| Crystal | Space group | Case | Functional | Remark | Result | expt. |
|---|---|---|---|---|---|---|
| zinc(II) selenide | - | +2.4% (001) biaxial strain | PET-MAD-S 1.6 (machine-learned potential) | - | atomic volume 23.2 A^3/atom | unstrained ZnSe (F-43m): volume 22.55 Å³/atom (diffraction) |
| Cr₆B₂Sn₅ | Amm2, orthorhombic | - | PBE | - | largest on-site spin moment 2.230 Bohr magnetons | - |
| In₂CuAg₅ | Pmm2, orthorhombic | ε_[010] = +3%, uniaxial | PBE | - | longest In bond length in the first coordination shell 3.041 angstrom; mean strain normal to the load axis -1.212 % | - |
| GaNiMn₂N | P4/mmm, tetragonal | - | SevenNet-l3i5 (machine-learned potential) | - | formation enthalpy -0.29 eV/atom | - |
| WTiC | P3m1, trigonal | - | r2SCAN | - | formation enthalpy -0.53 eV/atom | - |
| InTe | - | sheet, +1% biaxial strain in its plane | PW91 | without LO-TO splitting | highest Γ-point phonon frequency 194 1/cm | - |
| ordered RbBr₀.₅I₀.₅ | P4/mmm, tetragonal | - | HSE06@PBE | - | theoretical lowest direct bandgap 4.310 eV | - |
| HfTiN2 | P-6m2 | - | PBEsol | - | density of states within about 0.2 eV of the Fermi energy 0.268 states/eV per atom; average v_F 4.224 10⁵ m/s; isotropically averaged Drude plasma energy 4.339 eV; ab-plane unscreened plasma frequency 3.377 eV; c-axis unscreened plasma energy 5.804 eV; ρ_0λ averaged over transport directions 14.63 10⁻¹⁶ Ω m² | - |
| perovskite yttrium chromite | - | moments aligned ferromagnetically | PBE+U | - | largest on-site spin moment 2.807 Bohr magnetons | YCrO3 (orthorhombic perovskite, Pnma): ordered moment 3 μB (for Cr, neutron diffraction) |
| Ag₂NaPS₄ | I4̄2m, tetragonal | ε_[001] = -3.6%, uniaxial | PBE | - | theoretical band-gap energy 1.69 eV | - |
| ordered Hg₀.₅Zn₀.₅Te | P3m1, trigonal | - | PBE | - | atomic volume 33.1 A^3/atom | - |
| manganese(II) orthosilicate | Fd3̄m, cubic | using the Co₂SiO₄ cell parameters | LDA | - | net spin moment 1.25 μB per atom | - |